Calculated properties

compound	space group	method	result	experimental value
Al3Fe4Si (211) surface	I4/mmm	r²SCAN	surface formation energy 1.93 J m⁻²	-
K2Mo3O10	C2/c	r²SCAN	cell volume per atom 16.3 Å3/atom	volume = 16.02 Å³/atom (diffraction)